Simulation summary

According to r2SCAN meta-GGA, trigonal SnSrP2O8 in P-3 has a volume of 12.8 Å³/atom. Experiment gives SnSrP2O8 (C2/c) a volume of 13.23 Å³/atom (293 K, diffraction).

According to PBEsol+D3, orthorhombic Cu5Au3 in Cmmm (P = 3 GPa) has a density of states within about 0.2 eV of the Fermi level of 0.266 states/eV per atom.

According to TPSSh, cubic PdTiBa2O6 in Fm-3m has a calculated band gap of 1.55 eV.

At the PBEsol on HSE06 bands+SOC level, chalcopyrite AlGaP2 shows an electron mobility at 300 K (mean over directions) of 345.0 cm²/(V s), an electron mobility at 300 K (in the basal plane) of 361.9 cm²/(V s), an electron mobility at 300 K (along c) of 311.1 cm²/(V s), a hole mobility at 300 K (mean over directions) of 151.7 cm²/(V s), a hole mobility at 300 K (in the basal plane) of 151.4 cm²/(V s) and a hole mobility at 300 K (along c) of 152.2 cm²/(V s).

According to HSE06 hybrid DFT, WNbS2TeSe in Pm (remark: doubtful: it includes the strain energy of another functional's geometry) has an energy of mixing from WNbS2Se2 and WNbS2Te2 in the R3m structure of -7.634 meV/atom.

According to rev-vdW-DF2, monoclinic zirconium trisulphide (ZrS3) in P2_1/m (+1.5% [100] uniaxial strain) has an energy relative to the unstrained cell of 1.405 meV/atom and a uniaxial stress, positive in tension of 1.421 GPa.

At the r2SCAN meta-GGA level, CaNiCuSi2 in I-4m2 shows a volume of 15.6 Å³/atom.

According to PET-OMAD-S (machine-learned potential), tetragonal W2CaBaO8 in I-4 has a transverse speed of sound in a polycrystal of 2.064 km/s and an elastic Debye temperature of 281.1 K.

According to r2SCAN meta-GGA, monoclinic GaCd2NaSe3S in Cm has a mean electron effective mass of 0.16 m_e.

According to DFT (PBEsol), cubic AuZr3 in Pm-3n (at the lattice parameters of Ti3Au) has a density of states within about 0.2 eV of the Fermi level of 0.891 states/eV per atom.

At the r2SCAN meta-GGA level, Au2CdSiSe2STe in Cm shows a volume of 26.0 Å³/atom.

At the r2SCAN meta-GGA level, tetragonal AgPdY2 in P4/mmm shows a phonon-limited resistivity at 300 K of 17.9 μΩ cm.

At the r2SCAN meta-GGA level, WZnAl2 in Fmmm shows a lattice constant a of 5.322 Å, a lattice constant b of 5.323 Å, a lattice constant c of 8.237 Å, a density of 8.629 g/cm³, a mean distance to the nearest neighbour of 2.661 Å and a mean distance from Zn to its 12 nearest neighbours of 2.747 Å.

According to DFT (PBEsol), AgGaSe2 in R-3m (on the lattice of AgInSe2) (remark: without LO-TO splitting) has a highest zone-center phonon frequency of 169 cm-1. Experiment gives unstrained AgGaSe2 (I-42d) a highest zone-centre phonon of 254.8 cm⁻¹ (Raman scattering).

According to r2SCAN meta-GGA, zinc aluminate spinel (ε = -2.25% along [111], all other strain components zero) has a mean distance to the nearest neighbour of 1.901 Å, a shortest distance from Zn to its first shell of neighbours of 1.920 Å and a longest distance from Zn to its first shell of neighbours of 1.933 Å.

According to WC, LiNbO3-type FeTiO3 has a density of states within about 0.2 eV of the Fermi level of 0.684 states/eV per atom and a largest spin moment on one atom of 3.420 μB. Experiment gives FeTiO3 (ilmenite, R-3) an ordered moment of 4 μB (for Fe).

At the OFR2 level, tetragonal BiZnTi in I4/mmm ([110], [001] shear strain component = +5.4%) shows a density of states within about 0.2 eV of the Fermi level of 0.617 states/eV per atom.

According to DFT (PBEsol), hexagonal AlTi2TaB8 in P6/mmm has a bulk modulus of 250 GPa.

According to HSE06 hybrid DFT, chalcopyrite zinc tin diphosphide has a calculated band gap of 1.70 eV. Measurements on it find a band gap of 1.66 eV.

At the r2SCAN meta-GGA level, Sr2PdPtP2 in Pc shows a density of 6.915 g/cm³, a mean distance to the nearest neighbour of 2.657 Å, a lattice constant a of 5.992 Å, a lattice constant b of 5.993 Å, a lattice constant c of 7.799 Å and a β of the conventional cell of 112.5 °.

At the HSE06 hybrid DFT level, orthorhombic TiGe in Pnma (at the lattice parameters of ZrGe) shows a lowest optical phonon at the zone centre (negative if imaginary) of 48.91 cm⁻¹.

According to SevenNet-0 (machine-learned potential), tetragonal GaNb2 in I4/mmm has a lowest optical phonon at the zone centre (negative if imaginary) of 105.6 cm⁻¹.

At the r2SCAN meta-GGA level, rhombohedral Al3InMg2O8 in R-3m shows a lowest optical phonon at the zone centre (negative if imaginary) of 150.1 cm⁻¹, a mean lattice thermal conductivity at 300 K of 22.11 W/(m K), a lattice thermal conductivity across the c axis at 300 K of 19.10 W/(m K), a lattice thermal conductivity along the c axis at 300 K of 28.13 W/(m K) and a mean lattice thermal conductivity at 300 K with a single isotope of each element of 22.29 W/(m K).

According to HSE06 hybrid DFT, In6N5P in P31m (remark: doubtful: it includes the strain energy of another functional's geometry) has a formation energy of 0.07 eV/atom.